Calculated properties

VTiP2S6, isolated sheet, in-plane strain: -0.8%, biaxial / PBE (remark: doubtful) / magnetization M 0.10 μB/atom
chalcopyrite AlCuSe2 / PBEsol / V/N 21.4 Å^3/atom [measured: volume 21.54 Å³/atom (diffraction)]
BaAlSiH (space group P3m1), -0.8% biaxial strain in the (0001) plane / PBE / calculated lowest direct bandgap 1.252 eV
ZnCdSe2 (space group P3m1), uniaxial ε_[0001] = +1.5%, ε_⊥ = 0 / PBEsol / nearest-neighbor distance averaged over all atoms 2.507 Å / shortest Se–neighbor distance in the first coordination shell 2.457 Å / distance from selenium to the furthest atom in its first coordination sphere 2.647 Å
MoSTe (space group R3m) / HSE06+D3(BJ)-ATM / calculated lowest direct bandgap 1.843 eV
Zr2SrBaO6 (space group Amm2), ε_biax = +1% in the (001) plane / MACE-MPA-0 (machine-learned potential) / V/N 15.3 Å^3/atom
fluorite ThO2, ε_biax = +1% in the (001) plane / PBEsol (remark: doubtful) / harmonic mean of the directional hole effective masses 1.216 m₀
MoWO6 (space group I4/mmm) / SevenNet-l3i5 (machine-learned potential) / V/N 14.3 Å^3/atom
TaNb3As2Bi2 (space group Pmm2), uniaxial strain ∥ [001]: +1.5% / LDA / strain energy per atom 1.705 meV per atom / applied uniaxial stress (σ > 0 for tension) 1.833 GPa
hexagonal RuHfP, ε_biax = -2% in the (11-20) plane / PBEsol / lattice parameter a 6.304 Å / c-axis lattice parameter 3.669 Å / density 12.03 g/cm³ / nearest-neighbor distance averaged over all atoms 2.480 Å / shortest Hf–neighbor distance in the first coordination shell 2.625 Å / distance from hafnium to the furthest atom in its first coordination sphere 3.378 Å [measured: unstrained RuHfP (P-62m): a = 6.414, c = 3.753 Å (powder X-ray diffraction)]
La3FeAl2O9 (space group P4/mmm), +2.4% biaxial strain in the (001) plane / PBEsol / lattice strain Δd/d_0 of the (001) planes -1.645 %
CuLiO2 (space group C2/m), at 5 gigapascals / PET-OMAD-S+D3(BJ) (machine-learned potential) / minimum optical phonon frequency ω_min at the Γ point (imaginary modes negative) 223.9 cm⁻¹
HfMoN2 (space group P-3m1) / MACE-MPA-0 (machine-learned potential) / bulk modulus K 260 GPa
PtSnS4 (space group P3m1) / PET-OMat-S+D3(BJ) (machine-learned potential) (remark: without LO-TO splitting) / highest Γ-point phonon frequency 352 cm⁻¹
AlRuCo (space group F-43m) / LAK / calculated bandgap 0.00 eV
CdI2-type HfS2, (0001) biaxial strain, ε_∥ = +2%, ε_⊥ = 0 / GW (G0W0 from PBE) / calculated lowest direct bandgap 3.028 eV